Simulation summary

Within r²SCAN+U+rVV10, KMnF4 (P-1, No. 2) is found to have a theoretical smallest direct gap of 2.58 eV.

Li4Ba3As4 (Immm, No. 71) was studied in HSEsol, where its theoretical smallest direct gap equals 0.58 eV, its density ρ equals 4.76 g/cm^3 and its decomposition energy ΔE_d (compound minus competing phases) equals -12 meV/atom.

Within r²SCANh, CsInSe2 (Immm, No. 71) is found to have a theoretical smallest direct gap of 2.78 eV and a density ρ of 4.28 g/cm^3.

Sr2MnInO5 (Ima2, No. 46) was studied in r²SCAN+U, where its theoretical smallest direct gap equals 1.77 eV.

Within DFT-r2SCAN, CaC2 (P3_121, No. 152) is found to have a theoretical smallest direct gap of 3.64 eV.

Mn3P2 (P4_2/nmc, No. 137) was studied in DFT-r2SCAN, where its theoretical smallest direct gap equals 0.58 eV.

YBi2O4I (P4/mmm, No. 123) was studied in DFT-HSE06, where its theoretical smallest direct gap equals 2.81 eV.

Li2SrMgF6 (R-3) was studied in DFT-HSE06, where its theoretical smallest direct gap equals 9.00 eV, its density ρ equals 3.10 g/cm^3 and its decomposition energy ΔE_d (compound minus competing phases) equals 39 meV/atom.

Within DFT-HSE06, ThTi2O6 (C2/m) is found to have a theoretical smallest direct gap of 4.99 eV, a density ρ of 6.11 g/cm^3 and a decomposition energy ΔE_d (compound minus competing phases) of -2 meV/atom. As measured, it has a density of 6.13 g/cm³ (synthetic, calcined hydroxides, X-ray diffraction).

Cs2KRhCl6 (Fm-3m, No. 225) was studied in DFT-PBE, where its theoretical smallest direct gap equals 1.59 eV.

Within DFT-HSE06, ZnTiN2 (P3m1) is found to have a theoretical smallest direct gap of 2.49 eV.

MnO(OH) (Pc, No. 7) was studied in r²SCAN+U, where its theoretical smallest direct gap equals 0.60 eV.

Within DFT-HSE06, B2SbAs (I-42d) is found to have a theoretical smallest direct gap of 1.56 eV, a density ρ of 5.81 g/cm^3 and a decomposition energy ΔE_d (compound minus competing phases) of 254 meV/atom.

Within DFT-HSE06, Cs2RbScAs2O6 (P-3m1) is found to have a theoretical smallest direct gap of 4.34 eV.

Cs3CdBr5 (I4/mcm, No. 140) was studied in DFT-HSE06, where its theoretical smallest direct gap equals 4.36 eV.

SrLu2ZnO5 (Cmcm) was studied in DFT-HSE06, where its theoretical smallest direct gap equals 4.94 eV.

Within r²SCAN+rVV10, MnCrTe2Cl (Pnma, No. 62) is found to have a theoretical smallest direct gap of 0.84 eV.

Within DFT-HSE06, RaBaPo2 (Fd-3m) is found to have a theoretical smallest direct gap of 2.23 eV.

AlGeSe (P-3m1, No. 164) was studied in DFT-HSE06, where its theoretical smallest direct gap equals 1.42 eV.

K3IrO2 (P4_2/mnm, No. 136) was studied in DFT-r2SCAN, where its theoretical smallest direct gap equals 1.94 eV.

Within DFT-HSE06, TiI2F2 (Immm, No. 71) is found to have a theoretical smallest direct gap of 1.43 eV.

BeH2P2O5 (I2_13, No. 199) was studied in DFT-HSE06, where its theoretical smallest direct gap equals 8.43 eV.

Within DFT-HSE06, Ba2LaReO6 (I4/m, No. 87) is found to have a theoretical smallest direct gap of 1.04 eV, a density ρ of 7.34 g/cm^3 and a decomposition energy ΔE_d (compound minus competing phases) of 1 meV/atom.

Within DFT-HSE06, ThNCl (P4/nmm, No. 129) is found to have a theoretical smallest direct gap of 4.08 eV, a density ρ of 8.05 g/cm^3 and a decomposition energy ΔE_d (compound minus competing phases) of -299 meV/atom.

Cs2CdCrCl6 (I4/mmm, No. 139) was studied in r²SCAN+rVV10, where its theoretical smallest direct gap equals 0.52 eV.

TlSrF3 (R-3m, No. 166) was studied in DFT-r2SCAN, where its theoretical smallest direct gap equals 3.70 eV.

KSbSeS (Cc, No. 9) was studied in DFT-HSE06, where its theoretical smallest direct gap equals 1.92 eV.

Rb2CuCoCl6 (I4/mmm, No. 139) was studied in DFT-HSE06, where its theoretical smallest direct gap equals 2.32 eV.

Within DFT-HSE06, LaNbO4 (I4_1/amd, No. 141) is found to have a theoretical smallest direct gap of 5.85 eV. In experiments on LaNbO4 (C2/c), the optical gap is 4.35 eV (from a fit that allows for excitons, at an unstated temperature, by diffuse reflectance, on a powder).

Within DFT-HSE06, NaNbO2 (P-6m2, No. 187) is found to have a theoretical smallest direct gap of 2.40 eV.

BiMnSe2I (C2/m) was studied in r²SCAN+rVV10, where its theoretical smallest direct gap equals 1.59 eV.

Within DFT-HSE06, YAg2BiSe4 (R-3m) is found to have a theoretical smallest direct gap of 1.55 eV.